Computed values

With r²SCAN, we obtain for CdHg3Te4 (R3m) a unit cell dimension a of 4.649 angstrom and a cell parameter along the c axis of 45.48 angstrom.
With HSE06, we obtain for the (10-10) surface plane of Ca2CdO3 (P-3m1, trigonal) (5.9 Å film) an E_vac − E_VBM of 5.5 eV.
With HSE12s, we obtain for YCd7Se8 (P4/mmm, tetragonal) (far pair) (remark: doubtful: it includes the strain energy of another functional's geometry) an energy change ΔE on forming the pair from isolated defects of 0.812 eV.
With HSE06, we obtain for a neutral O vacancy (site 1 of 2) in Mg5NiO6 (C2/m) (36-atom cell) a calculated energy gap between occupied and unoccupied states of 2.110 eV, a total spin moment m_s of the cell of 6 Bohr magnetons and a highest spin moment of any atom of 1.698 Bohr magnetons.
Calculations on the point defect C(N) (next to 2 Al, 3 In and 1 Sc) in ScIn2AlN4 (P2/m, monoclinic) (1 in 16) with LDA (remark: doubtful) yield a total spin moment m_s of the cell of 0.301 Bohr magnetons and a highest spin moment of any atom of 0.045 Bohr magnetons.
With r²SCAN, we obtain for the (100) surface plane of Cd2HgSSe2 (I-4m2, tetragonal) (4.3 Å film) an E_vac − E_VBM of 5.7 eV.
With LDA, we obtain for Sr2Ag2In (C2/c) a formation energy per atom of -0.4 eV/atom.
With vdW-DF3-opt2, we obtain for the point defect Si(Ga) in NaCl-type GaTe (1 in 27) a substitutional energy of 0.9 eV.
Calculations on C14 Be2W (P63/mmc, hexagonal) with rSCAN yield a density of states within about 0.4 eV of the Fermi energy of 0.223 states/eV per atom.
Calculations on the point defect V(Pd)⁰ in Ti8Ru3Pd (P4/mmm, tetragonal) (48-atom cell, from the pure elements) with r2SCAN+SOC (remark: doubtful: it includes the strain energy of another functional's geometry) yield a defect formation energy of 2.5 eV.
Calculations on Pd9Sn2Bi (P4/mmm, tetragonal) with HSE06 yield a bulk elastic modulus of 154 GPa.
Calculations on Hf5VNb2Co4 (I4/mmm) with HSE06 yield a density of states within about 0.4 eV of the Fermi energy of 0.468 states/eV per atom, a spin polarization ratio near the Fermi energy of 15.38 % and a highest spin moment of any atom of 1.577 Bohr magnetons.
With v2-sregTM, we obtain for Mg3IrAu2 (P4/mmm) a density of states within about 0.2 eV of the Fermi energy of 0.276 states/eV per atom.
With SG4, we obtain for the (100) surface plane of MgLaCuGa2 (I-4m2, tetragonal) (8.5 Å film) a density of states within about 0.2 eV of the Fermi energy of 0.495 states/eV per atom.
Calculations on the point defect Mn(In) in delafossite AgInO2 (R-3m, rhombohedral) (1 in 7) with DD-RSH-CAM (remark: doubtful) yield a calculated largest gap near E_F of 2.470 eV. In experiments on AgInO2 (R-3m), the optical gap is 2.1 eV (from a Tauc plot, at an unstated temperature, by diffuse reflectance, on a powder).
With r2SCAN+D3(BJ), we obtain for CaC6 (R-3m) a density of states within about 0.2 eV of the Fermi energy of 0.189 states/eV per atom.
Calculations on the point defect Au(Ag) in orthorhombic AgAlO2 (1 in 8) with HSE06 (remark: doubtful: a label or description may not fit the structure that was computed) yield a mean distance between the dopant and its 4 nearest neighbours of 2.503 angstrom.
With r2SCAN+D3(BJ)-ATM, we obtain for the point defect Bi(i)⁰ in ikunolite (Bi4S3) (R-3m, rhombohedral) (28-atom cell, Bi-rich) (remark: doubtful: it includes the strain energy of another functional's geometry) a defect formation energy of 1.8 eV.
Calculations on the point defect Al(i)⁰ in BaZnAl3 (I4mm, tetragonal) (45-atom cell) with r2SCAN+SOC yield a density of states within about 0.4 eV of the Fermi energy of 0.296 states/eV per atom.
With HSE06, we obtain for the point defect W(Sc) in SrMgSc2Au4 (R-3m, rhombohedral) (1 in 8) a density of states within about 0.4 eV of the Fermi energy of 0.480 states/eV per atom.
Calculations on the point defect Sb(Ti) in CaTi2O4 (Cmcm, orthorhombic) (1 in 12) with HISS yield a density of states within about 0.4 eV of the Fermi energy of 0.078 states/eV per atom.
Calculations on a thin (11-20)-oriented layer of Zr2WVC4 (about 8 Å thick, with Ta for the outermost Zr) with PBEsol (remark: doubtful: the cells may differ in a second way, such as a distortion that only some of them made, so their differences needn't come from the stated change) yield a work function Φ of 4.2 eV.
Calculations on the (110) surface plane of VCrIrSi (F-43m, cubic) (8.2 Å film) with r²SCAN (remark: doubtful) yield a work function Φ of 4.8 eV.
With HSE06, we obtain for the point defect P(Te) in Pd2BiTe3 (P-3m1, trigonal) (1 in 18) a density of states within about 0.4 eV of the Fermi energy of 0.394 states/eV per atom.